First-principles data

- chalcopyrite-type LiPN₂, at 5 GPa: DFT (PBEsol) a 4.476 Å, length of lattice vector c 7.183 Å, mass density 3.043 g/cm³, mean nearest-neighbour distance 1.737 Å, minimum distance from P to its nearest neighbors 1.635 Å, maximum distance from P to its first-shell neighbors 1.635 Å [expt.: LiPN2 (I-42d) at ambient pressure: a = 4.575, c = 7.118 Å (quoted from Schnick and Luecke)]
- hcp Cd, +1.6% uniaxial strain along [0001]: DFT (PBEsol) a 2.933 Å, length of lattice vector c 5.737 Å, mass density 8.735 g/cm³, mean nearest-neighbour distance 2.933 Å, minimum distance from Cd to its nearest neighbors 2.933 Å, maximum distance from Cd to its first-shell neighbors 3.331 Å [expt.: unstrained Cd (hcp, P63/mmc): a = 2.97, c = 5.61 Å (298 K), density = 8650 kg/m³ (293 K)]
- C54-TiSi₂, at 8 GPa: DFT (PBEsol) a 4.680 Å, unit-cell edge length b 8.025 Å, length of lattice vector c 8.401 Å, mass density 4.380 g/cm³, mean nearest-neighbour distance 2.489 Å, minimum distance from Ti to its nearest neighbors 2.502 Å [expt.: TiSi2 (Fddd): a = 4.8, b = 8.27, c = 8.55 Å (quoted from Rosenkranz and Frommeyer, on the paper's own axes); TiSi2 (Fddd) at ambient pressure: density = 4.13 g/cm³ (pycnometry)]
- B₂NP (space group No. 156), -0.75% biaxial strain in the (0001) plane: DFT (PBEsol) a 2.855 Å, length of lattice vector c 4.859 Å, mass density 3.225 g/cm³, mean nearest-neighbour distance 1.684 Å, minimum distance from P to its nearest neighbors 1.836 Å, maximum distance from P to its first-shell neighbors 1.975 Å
- Heusler ScPd2Sn (space group Fm-3m): DFT (PBEsol) a 6.496 Å, mass density 9.124 g/cm³, mean nearest-neighbour distance 2.813 Å [expt.: a = 6.502 Å (polycrystal, powder X-ray diffraction)]
- AlBN2 (space group R3m), +3% biaxial strain in the (0001) plane: DFT (PBEsol) a 2.929 Å, length of lattice vector c 27.76 Å, mass density 3.179 g/cm³, mean nearest-neighbour distance 1.669 Å, minimum distance from N to its nearest neighbors 1.516 Å, maximum distance from N to its first-shell neighbors 1.884 Å
- indium antimonide InSb, at 4 GPa: DFT (PBEsol) a 6.353 Å, mass density 6.127 g/cm³, mean nearest-neighbour distance 2.751 Å, minimum distance from Sb to its nearest neighbors 2.751 Å, maximum distance from Sb to its first-shell neighbors 2.751 Å, relative volume change -7.550 % [expt.: InSb (F-43m) at ambient pressure: a = 6.45 Å; InSb (cubic, F-43m) at ambient pressure: density = 5.78 g/cm³]
- tetragonal PtS, at 5 GPa: DFT (PBEsol) a 3.411 Å, length of lattice vector c 6.072 Å, mass density 10.68 g/cm³, mean nearest-neighbour distance 2.283 Å, minimum distance from S to its nearest neighbors 2.283 Å, maximum distance from S to its first-shell neighbors 2.283 Å [expt.: PtS (cooperite, P42/mmc) at ambient pressure: a = 3.47, c = 6.12 Å, density = 10.26 g/cm³]
- magnesium telluride MgTe (space group No. 216): DFT (PBEsol) a 6.436 Å, mass density 3.784 g/cm³, mean nearest-neighbour distance 2.787 Å, mean nearest-neighbour (NN) distance of magnesium for a coordination number of 4 2.787 Å [expt.: a = 6.42 Å (zincblende); MgTe (wurtzite, P63mc): density = 3.86 g/cm³ (calculated (X-ray) density)]
- CsCl-type LaZn (space group Pm-3m): r2SCAN meta-GGA a 3.753 Å, mass density 6.416 g/cm³, mean nearest-neighbour distance 3.250 Å [expt.: a = 3.76 Å (B2)]
- Ca-Au-Bi compound CaAuBi (space group No. 216): DFT (PBEsol) a 6.850 Å, mass density 9.216 g/cm³, mean nearest-neighbour distance 2.966 Å [expt.: a = 6.851 Å (diffraction)]
- MgZnO2 (space group P4/mmm), +1.2% biaxial strain in the (001) plane: DFT (PBEsol) a 3.038 Å, length of lattice vector c 4.194 Å, mass density 5.220 g/cm³, mean nearest-neighbour distance 2.097 Å, minimum distance from Mg to its nearest neighbors 2.097 Å, maximum distance from Mg to its first-shell neighbors 2.148 Å
- cubic perovskite CdCsF₃: r2SCAN meta-GGA a 4.488 Å, mass density 5.555 g/cm³, mean nearest-neighbour distance 2.430 Å [expt.: a = 4.467 Å (cubic perovskite, 300 K, synchrotron powder x-ray diffraction), density = 5.639 g/cm³ (perovskite (cubic), 298 K, X-ray)]
- Ti (space group No. 191): DFT (PBEsol) a 4.515 Å, length of lattice vector c 2.799 Å, mass density 4.826 g/cm³, mean nearest-neighbour distance 2.671 Å, minimum distance from Ti to its nearest neighbors 2.607 Å, maximum distance from Ti to its first-shell neighbors 2.959 Å [expt.: a = 4.625, c = 2.813 Å (ω, hP2, metastable, decompressed); Ti (α, hexagonal, P63/mmc): density = 4.5 g/cm³]
- ordered ZnS₀.₅Te₀.₅ (space group No. 156), at 0.5 GPa: DFT (PBEsol) a 4.026 Å, length of lattice vector c 6.630 Å, mass density 5.181 g/cm³, mean nearest-neighbour distance 2.396 Å, minimum distance from S to its nearest neighbors 2.308 Å, maximum distance from S to its first-shell neighbors 2.412 Å
- CuAu-ordered Ga2PAs (space group P-4m2): DFT (PBEsol) a 3.924 Å, length of lattice vector c 5.547 Å, mass density 4.770 g/cm³, mean nearest-neighbour distance 2.388 Å
- NaTl-type ZnLi: DFT (PBEsol) a 6.056 Å, mass density 4.326 g/cm³, mean nearest-neighbour distance 2.622 Å [expt.: a = 6.221 Å (NaTl type (B32))]
- Ti-W compound TiW₂ (space group No. 164): DFT (PBEsol) a 4.436 Å, length of lattice vector c 2.746 Å, mass density 14.74 g/cm³, mean nearest-neighbour distance 2.707 Å
- ordered Sc₀.₅Ga₀.₅N (space group No. 166), -0.5% biaxial strain in the (0001) plane: DFT (PBEsol) a 3.090 Å, length of lattice vector c 14.79 Å, mass density 5.815 g/cm³, mean nearest-neighbour distance 2.155 Å, minimum distance from N to its nearest neighbors 2.143 Å, maximum distance from N to its first-shell neighbors 2.194 Å
- alpha-GeTe (space group R3m): r2SCAN meta-GGA a 4.187 Å, length of lattice vector c 11.01 Å, mass density 5.966 g/cm³, mean nearest-neighbour distance 2.816 Å, minimum distance from Te to its nearest neighbors 2.816 Å, maximum distance from Te to its first-shell neighbors 3.287 Å [expt.: a = 4.16, c = 10.677 Å (powder XRD), density = 6.2 g/cm³ (approximate)]
- rock-salt LiCl, at 4 GPa: DFT (PBEsol) a 4.924 Å, mass density 2.358 g/cm³, mean nearest-neighbour distance 2.462 Å, minimum distance from Li to its nearest neighbors 2.462 Å, maximum distance from Li to its first-shell neighbors 2.462 Å, relative volume change -8.542 % [expt.: LiCl (Fm-3m) at ambient pressure: a = 5.1 Å, density = 2.068 g/cm³ (single crystal, 295 K)]
- Au5Sn (space group R32), +2.4% uniaxial strain along [0001]: DFT (PBEsol) a 5.028 Å, length of lattice vector c 14.82 Å, mass density 16.95 g/cm³, mean nearest-neighbour distance 2.883 Å, minimum distance from Sn to its nearest neighbors 2.904 Å, maximum distance from Sn to its first-shell neighbors 2.991 Å [expt.: unstrained Au5Sn (ζ', hcp, R32): density = 17.08 g/cm³; unstrained Au5Sn (R32): a = 5.092, c = 14.333 Å (diffraction)]
- 1T-PdTe₂, at 2 GPa: DFT (PBEsol) a 4.015 Å, length of lattice vector c 4.997 Å, mass density 8.607 g/cm³, mean nearest-neighbour distance 2.685 Å, minimum distance from Pd to its nearest neighbors 2.685 Å, maximum distance from Pd to its first-shell neighbors 2.685 Å [expt.: PdTe2 (Cd(OH)2 (C6) type, P-3m1) at ambient pressure: density = 8.33 g/cm³ (single crystal, pycnometry); PdTe2 (Cd(OH)2 type, P-3m1) at ambient pressure: a = 4.037, c = 5.126 Å (293 K, X-ray powder diffraction)]
- argutite (GeO₂), +0.5% biaxial strain in the (001) plane: DFT (PBEsol) a 4.453 Å, length of lattice vector c 2.877 Å, mass density 6.092 g/cm³, mean nearest-neighbour distance 1.884 Å, minimum distance from Ge to its nearest neighbors 1.884 Å, maximum distance from Ge to its first-shell neighbors 1.931 Å [expt.: unstrained GeO2 (P42/mnm): a = 4.396 Å (298 K, X-ray powder diffraction); unstrained GeO2 (rutile, P42/mnm): density = 6.286 g/cm³ (293 K, X-ray)]
- AlBAs₂ (space group No. 160), -0.75% biaxial strain in the (0001) plane: DFT (PBEsol) a 3.651 Å, length of lattice vector c 18.66 Å, mass density 4.340 g/cm³, mean nearest-neighbour distance 2.175 Å, minimum distance from B to its nearest neighbors 2.072 Å, maximum distance from B to its first-shell neighbors 2.205 Å
- In (space group No. 139), at 0.5 GPa: DFT (PBEsol) (remark: doubtful: the cell's symmetry or starting geometry may have kept it from a lower structure) a 3.360 Å, length of lattice vector c 4.485 Å, mean nearest-neighbour distance 3.267 Å, minimum distance from In to its nearest neighbors 3.267 Å, maximum distance from In to its first-shell neighbors 3.360 Å [expt.: In (tetragonal, I4/mmm) at ambient pressure: a = 3.25, c = 4.95 Å]
- beta-MoB₂ (space group No. 166), +0.5% biaxial strain in the (0001) plane: DFT (PBEsol) a 3.015 Å, length of lattice vector c 20.75 Å, mass density 7.172 g/cm³, mean nearest-neighbour distance 1.934 Å, minimum distance from Mo to its nearest neighbors 2.209 Å, maximum distance from Mo to its first-shell neighbors 2.357 Å [expt.: unstrained MoB2 (R-3m): a = 3.012, c = 20.94 Å (powder XRD); unstrained MoB2 (rhomb, R-3m): density = 7.12 g/cm³]
- Sr2NI (space group R-3m): DFT (PBEsol) a 3.964 Å, length of lattice vector c 23.07 Å, mass density 5.016 g/cm³, mean nearest-neighbour distance 2.833 Å [expt.: a = 4.005, c = 23.055 Å (150 K, diffraction)]
- SrCd2Sb2 (space group P-3m1): DFT (PBEsol) a 4.710 Å, length of lattice vector c 7.739 Å, mass density 6.209 g/cm³, mean nearest-neighbour distance 2.962 Å [expt.: a = 4.709, c = 7.822 Å (diffraction)]
- rock-salt BaO (space group Fm-3m): DFT (PBEsol) a 5.489 Å, mass density 6.157 g/cm³, mean nearest-neighbour distance 2.745 Å, mean nearest-neighbour (NN) distance of oxygen for a coordination number of 6 2.745 Å [expt.: a = 5.52 Å, density = 6.02 g/cm³ (halite type)]
- hexagonal CdS, at 2 GPa: DFT (PBEsol) a 4.088 Å, length of lattice vector c 6.656 Å, mass density 4.981 g/cm³, mean nearest-neighbour distance 2.500 Å, minimum distance from Cd to its nearest neighbors 2.500 Å, maximum distance from Cd to its first-shell neighbors 2.504 Å [expt.: CdS (P63mc) at ambient pressure: a = 5.83 Å; CdS (hexagonal, P63mc) at ambient pressure: density = 4.82 g/cm³ (298 K)]
- indium gallium nitride In₂GaN₃ (space group No. 164), +3% biaxial strain in the (0001) plane: DFT (PBEsol) a 3.280 Å, length of lattice vector c 7.713 Å, mass density 7.889 g/cm³, mean nearest-neighbour distance 2.268 Å, minimum distance from Ga to its nearest neighbors 2.216 Å, maximum distance from Ga to its first-shell neighbors 2.216 Å